DFT results

With vdW-DF3-opt2, we obtain for CaZn2 (space group Imma) a lattice constant a of 4.516 Å, a lattice constant b of 7.265 Å and a lattice constant c of 7.487 Å. Measurements on it find a = 4.591, b = 7.337, c = 7.667 Å (on the paper's own axes).
Calculations on Ni3Sn-type lanthanum trialuminide with r2SCAN0 yield a lattice constant a of 6.636 Å and a lattice constant c of 4.669 Å. In experiments on LaAl3 (P63/mmc), a = 6.667, c = 4.616 Å (hexagonal, precipitate in Ti alloy).
Calculations on Mg3Al2Si3O12 garnet with r2SCAN meta-GGA yield a lattice constant a of 11.444 Å. When it is measured, a = 11.459 Å (pyrope).
Calculations on pyrochlore yttrium dititanate (space group No. 227) with RPBE yield a lattice constant a of 10.239 Å. Experimentally, it has a = 10.09 Å (pyrochlore, X-ray diffraction).
With BLYP, we obtain for orthorhombic perovskite thulium orthoferrite a lattice constant a of 5.652 Å, a lattice constant b of 7.724 Å and a lattice constant c of 5.276 Å. Experiment gives it a = 5.576, b = 7.584, c = 5.251 Å (diffraction, on the paper's own axes).
With revPBE+D3, we obtain for double perovskite caesium sodium bismuth chloride a lattice constant a of 10.958 Å. Experimentally, it has a = 10.839 Å (cubic double perovskite, single crystal, 300 K, X-ray diffraction).
With optB88-vdW, we obtain for Li2WO3(TeO3) (space group P21/c) a lattice constant a of 5.397 Å, a lattice constant b of 13.041 Å, a lattice constant c of 8.528 Å and a cell angle β of 125.18 degrees.
Calculations on cubic CsOs2O6 (space group No. 227) with DFT (PBEsol) yield a lattice constant a of 10.134 Å. Experimentally, it has a = 10.149 Å (β-pyrochlore).
Calculations on cubic Ce3Pd3Bi4 (space group No. 220) with r2SCAN+D4 yield a lattice constant a of 10.063 Å. Measurements on it find a = 10.052 Å (X-ray diffraction).
With r2SCAN+D3, we obtain for α-VIr (space group Cmmm) a lattice constant a of 5.720 Å, a lattice constant b of 6.694 Å and a lattice constant c of 2.797 Å. Experiment gives it a = 5.791, b = 6.756, c = 2.796 Å (diffraction, on the paper's own axes).
With revPBE, we obtain for monoclinic TaNi3 a lattice constant a of 4.571 Å, a lattice constant b of 5.155 Å, a lattice constant c of 8.700 Å and a cell angle β of 100.82 degrees. In the lab, it shows a = 4.532, b = 5.125, c = 8.632 Å (quoted cell, on the paper's own axes).
With r2SCAN meta-GGA, we obtain for grossular (Ca3Al2Si3O12) a lattice constant a of 11.839 Å. In experiments on it, a = 11.851 Å (garnet, 298 K, X-ray diffraction).
With r2SCAN-L, we obtain for C15 Laves phase CeIr2 a lattice constant a of 7.633 Å. Experiment gives it a = 7.571 Å (C15 Cu2Mg type).
Calculations on rock-salt calcium monosulfide with r2SCAN meta-GGA yield a lattice constant a of 5.693 Å. When CaS (Fm-3m) is measured, a = 5.69 Å (diffraction).
With r2SCAN-L, we obtain for marcasite-type ruthenium diarsenide a lattice constant a of 5.467 Å, a lattice constant b of 6.245 Å and a lattice constant c of 3.017 Å. When RuAs2 (Pnnm) is measured, a = 5.41, b = 6.17 Å (on the paper's own axes).
Calculations on hexagonal Ti2InC (space group No. 194) with PBE+D3 yield a lattice constant a of 3.107 Å and a lattice constant c of 14.010 Å. Measurements on Ti2InC (P63/mmc) find a = 3.134, c = 14.077 Å (polycrystal, X-ray diffraction).